First-principles data

alpha-niobium(IV) oxide (space group I41/a) was studied in vdW-DF-cx, where its theoretical VBM–CBM gap equals 0.4 eV. In the lab, it shows a band gap of 0.88 eV.
SrYAuS3 (space group C2/m) was studied in revM11, where its theoretical VBM–CBM gap equals 5.8 eV.
Within HISS, YRu3AlSn (space group P63/mmc) is found to have a theoretical VBM–CBM gap of 0.0 eV.
Within GGA-PBEsol, Fr3RbK2Bi2 (space group P3m1) is found to have a theoretical VBM–CBM gap of 0.0 eV.
Ca2AuO2Cl (space group R-3m) ((0001) in-plane biaxial strain of -1%) was studied in RS-DDH (remark: doubtful: the k-points may have missed a band edge, or a crossing of bands), where its theoretical VBM–CBM gap equals 4.8 eV.
Al2Te3 (dialuminum tritelluride) (space group Imm2) was studied in MS1, where its theoretical VBM–CBM gap equals 1.5 eV. When Al2Te3 (hexagonal, P63mc) is measured, the band gap is 2.3 eV.
Zr2VN3 (space group Immm) was studied in GGA-PBEsol, where its theoretical VBM–CBM gap equals 0.0 eV.
LiBa2CuAs2 (space group P-6m2) (at the lattice parameters of LiBa2CuP2) was studied in HSE, where its theoretical VBM–CBM gap equals 0.9 eV.
Within vdW-DF, ZnY2SnN4 (space group I-42m) is found to have a theoretical VBM–CBM gap of 0.7 eV.
Within LDA, γ-selenious anhydride (biaxially strained by -3% in the (001) plane, cell otherwise fixed) is found to have a theoretical VBM–CBM gap of 3.5 eV.
K2In2S3Te (space group C2) was studied in GGA-PBEsol, where its theoretical VBM–CBM gap equals 1.8 eV.
4H-zinc(II) sulfide ((11-20) in-plane biaxial strain of +0.5%) was studied in evGW@r2SCAN, where its theoretical VBM–CBM gap equals 3.9 eV. In experiments on unstrained ZnS (4H, P63mc), the band gap is 3.85 eV.
Ti6AlGa2N3 (space group C2/m) (on the lattice of Zr6AlGa2N3) was studied in HSE, where its theoretical VBM–CBM gap equals 0.0 eV.
C5H6N2O4 (space group P-1) (at 6 GPa) was studied in LC-ωPBE, where its theoretical VBM–CBM gap equals 10.2 eV.
Mg3HfAu4 (space group P4/mmm) was studied in GGA-PBEsol, where its theoretical VBM–CBM gap equals 0.0 eV.
Within GGA-PBEsol, SnB2O3F2 (space group P31m) is found to have a theoretical VBM–CBM gap of 4.5 eV. In the lab, it shows a band gap of 5.1 eV (powder, UV-vis reflectance).
FeCo5Cd2 (space group I4/mmm) was studied in r²SCAN, where its theoretical VBM–CBM gap equals 0.0 eV.
LaAuOS (space group Cmme) was studied in evGW0@PBEsol, where its theoretical VBM–CBM gap equals 1.3 eV.
Within GW (G0W0 from r2SCAN), Pb4CdTe5 (space group P-6m2) is found to have a theoretical VBM–CBM gap of 0.6 eV.
Within GGA-PBEsol, ScInGa2S6 (space group Imm2) is found to have a theoretical VBM–CBM gap of 0.2 eV.
Within LDA (VWN), ZnTe (zinc telluride) (space group P-3m1) is found to have a theoretical VBM–CBM gap of 0.7 eV. As measured, ZnTe (cubic, F-43m) has a band gap of 2.2 eV (298 K).
Within PBEsol0, Mg2Cd3S3Se2 (space group Imm2) is found to have a theoretical VBM–CBM gap of 2.9 eV.
Li2HfF6 (lithium hexafluorohafnate) (space group P-31m) (at a pressure of 6 GPa) was studied in HSE, where its theoretical VBM–CBM gap equals 10.0 eV.
Within r²SCAN, ScAl2Ga6 (space group P6/mmm) is found to have a theoretical VBM–CBM gap of 0.0 eV.
IrPb (space group P63/mmc) was studied in r2SCAN+rVV10, where its theoretical VBM–CBM gap equals 0.0 eV.
Within optPBE-vdW, PdAg2Se (space group Cmcm) is found to have a theoretical VBM–CBM gap of 0.0 eV.
Ni5Cu7 (space group Cmmm) was studied in HSE12s, where its theoretical VBM–CBM gap equals 0.0 eV.
Within r2SCAN+rVV10, PdCuSb4 (space group P4/mmm) is found to have a theoretical VBM–CBM gap of 0.0 eV.
Within GGA-PBEsol, Ir3Rh (space group I4/mmm) is found to have a theoretical VBM–CBM gap of 0.0 eV.
Within HSE, Cd2Zn5Se7 (space group R3m) is found to have a theoretical VBM–CBM gap of 1.9 eV.
Within vdW-DF-C09, 2H-tungsten(IV) telluride (-1.5% [11-20] uniaxial strain) is found to have a theoretical VBM–CBM gap of 0.7 eV. Experimentally, WTe2 (Pmn21) has a band gap of 0.07 eV (nanostructure, 1 layer, micro-focus laser ARPES at 30-40 K).
SnHg4SeTe4 (space group Imm2) was studied in HISS+SOC, where its theoretical VBM–CBM gap equals 0.8 eV.